First-principles data

compound  symmetry  system  experiment  functional  remark  highest phonon wavenumber at q = 0 (without LO–TO splitting) [cm-1]
CaMnCr4Se8  F-43m, No. 216  [111] axis strained uniaxially by +0.5%  -  r2SCAN  without LO-TO splitting  286
InGaPSb  R3m, No. 160  -  -  r2SCAN  without LO-TO splitting  310
YScN2  Pmmn, No. 59  -  -  PET-OMat-S+D3(BJ) (machine-learned potential)  without LO-TO splitting  580
WPt5  P-62m  at 6 GPa  -  CHGNet 0.3.0 (machine-learned potential)  without LO-TO splitting  147
SiC (silicon carbide)  Cmmm, No. 65  (001) biaxial strain, ε = +0.8%  unstrained SiC (3-layer polytype, F-43m): highest zone-centre phonon = 795 cm⁻¹ (Raman)  rev-vdW-DF2  without LO-TO splitting  1399
Pb3SnS4  R-3m, No. 166  under an applied pressure of 2 GPa  -  PET-MAD-S 1.6 (machine-learned potential)  without LO-TO splitting  255
Ba2NF  R-3m, No. 166  (0001) biaxial strain, ε = +0.8%  -  r2SCAN  without LO-TO splitting  383
Pd2AgZn6  P-62m, No. 189  -  -  MACE-MPA-0 (machine-learned potential)  without LO-TO splitting  184
loellingite iron diarsenide  -  under an applied pressure of 4 GPa  -  r2SCAN  without LO-TO splitting  354
Zn2Ge2P2SbAs  P1, No. 1  (001) biaxial strain, ε = +1.6%  -  HSE06  without LO-TO splitting  370
Sc2SiGeO7  Cm, No. 8  (001) biaxial strain, ε = -1.5%  -  PBEsol  without LO-TO splitting  1074
Ba2CaRuO6  I4/m  -  -  r2SCAN  not the ground state; doubtful; without LO-TO splitting  760
ZrTiPd  P4/nmm, No. 129  (001) biaxial strain, ε = +0.8%  -  HSE06  without LO-TO splitting  296
NbTaCo  Imma, No. 74  -  -  r2SCAN  doubtful: a missing or small moment may come from starting with too little spin, or none; without LO-TO splitting  297
Ta5Pd2  I4/mmm, No. 139  (001) biaxial strain, ε = +0.8%  -  MACE-MPA-0 (machine-learned potential)  without LO-TO splitting  156
RbBrF2  P6_3/mmc, No. 194  +2% equibiaxial strain in (0001), other strain components zero  -  AM05  without LO-TO splitting  503